PBEsol run on WTiO4 [P21, monoclinic], neutral Ti_{W}, 24 atoms/cell finished: DOS within ~0.4 eV of E_F = 0.412 states/eV per atom
r2SCAN run on HfZrSe3 [R-3, rhombohedral] finished: DOS within ~0.4 eV of E_F = 0.451 states/eV per atom, enthalpy of mixing ΔH_mix from the R-3 end members Hf2Se3 and Zr2Se3 = -1.355 meV atom⁻¹
HSE06 run on InTaO4 (indium tantalate) [Cmmm, orthorhombic], (100) facet, 13.5 Å thick layer finished: mean NN distance = 1.943 Å, geometric slab thickness excluding atomic radii = 13.39 Å, shortest nearest-neighbor distance = 1.805 Å
TM run on Sc2Ti2Sn2O [I4/mmm, tetragonal], Cl_{O}, substitution level 1/5 finished: DOS within ~0.4 eV of E_F = 0.831 states/eV per atom
HSE06 run on YbRh2Si2 [I4/mmm], Cu substituting for Rh, 1 in 10 finished: substitution energy = 2.59 eV
HSE06 run on BaCd2 [Imma, orthorhombic], Rb_{Ba}, substitution level 1/8 finished: DOS within ~0.4 eV of E_F = 0.648 states/eV per atom
SevenNet-l3i5 (machine-learned potential) run on La2Pd2Sn [P4/mbm] finished: lowest optical phonon frequency at Γ (imaginary shown as negative) = 36.81 cm-1
r2SCAN run on SrCoRuGe2 [I-4m2] finished: enthalpy of formation = -0.45 eV per atom
r2SCAN run on Ga2S2Se [I41md, tetragonal], neutral V_{S}, 40 atoms/cell finished: calculated maximum gap around the Fermi energy = 2.286 eV, calculated E_gap (HOMO-LUMO) = 2.286 eV
rigid-ion Morse (force field) run on CaZrO3 (calcium zirconate) [I4/mcm, tetragonal] finished: volume = 13.4 Å³ per atom; vs experiment: CaZrO3 (Pm-3m): volume = 12.99 Å³/atom (diffraction)
r2SCAN run on TaAl [P63/mmc], neutral Ta interstitial, 36-atom cell finished: DOS within ~0.4 eV of E_F = 0.429 states/eV per atom
r²SCAN+D3(BJ) run on CdHgO2 [Pmmn] finished: volume = 13.7 Å³ per atom; vs experiment: CdHgO2 (C2/m): volume = 15.04 Å³/atom (diffraction)